compound & space group & system & method & remark & result & measured \\
\hline
Bi2Te3 & R-3m & sheet, 1 layer & rev-vdW-DF2 & - & VBM depth below vacuum 5.6 eV & Bi2Te3 (R-3m): ionisation energy = 5.3 eV (photoemission threshold) \\
MgCd$_2$S$_3$ (magnesium cadmium sulfide) & No. 31 & (100) surface, t$_{film}$ = 8.2 Å & HSE06@PBE & - & theoretical bandgap energy 3.1 eV & - \\
In$_6$P$_5$As & No. 156 & selenium substituting for phosphorus (site 5 of 5), substitution level 1/15 & PBE & - & theoretical gap between the highest occupied and lowest unoccupied levels 0.000 eV & - \\
ordered Na$_{0.5}$Li$_{0.5}$Ta$_{0.5}$Nb$_{0.5}$O$_3$ & No. 5 & - & LDA & - & directionally averaged hole effective mass (harmonic mean) 1.937 m_0 & - \\
AuGaAl intermetallic & No. 119 & neutral aluminum-on-gallium antisite, +4.5% biaxial strain in the (001) plane, 24-atom supercell & rev-vdW-DF2 & - & density of states N(E) averaged over approximately E$_F$ ± 0.4 eV 0.298 states/eV per atom & - \\
CuCl (copper chloride) & - & film with its surfaces parallel to the (110) planes, ≈9 Å thick, Cl → I substitution at the outermost Cl sites & PBEsol & - & VBM depth below vacuum 4.6 eV & - \\
Rb$_3$Bi intermetallic & No. 194 & - & PBE & - & volume per atom 54 Å³/atom & - \\
α-GeSe & No. 62 & nanosheet, 2-layer-thick film & vdW-DF-cx & - & VBM depth below vacuum 4.6 eV & GeSe (orthorhombic (GeS-type, Pnma)): ionisation energy = 5.47 eV (photoemission) \\
low quartz (SiO$_2$) & - & (0001) surface, t$_{film}$ = 5.5 Å & PW91 & doubtful: it includes the strain energy of another functional's geometry & surface formation energy 2.2 J m⁻² & SiO2 (quartz, P3121): mean surface energy = 0.78 J/m² (powder) \\
3R-CaSi$_2$ & - & (10$\bar{1}$1) surface, t$_{film}$ = 16.1 Å & WC & - & electron work function 3.9 eV & - \\
Nb$_2$CTe & No. 44 & (100) surface, t$_{film}$ = 8.0 Å & PBE & - & density of states N(E) averaged over approximately E$_F$ ± 0.2 eV 0.598 states/eV per atom & - \\
WMoN2 & Cm & - & PBE & - & density of states N(E) averaged over approximately E$_F$ ± 0.4 eV 0.527 states/eV per atom & - \\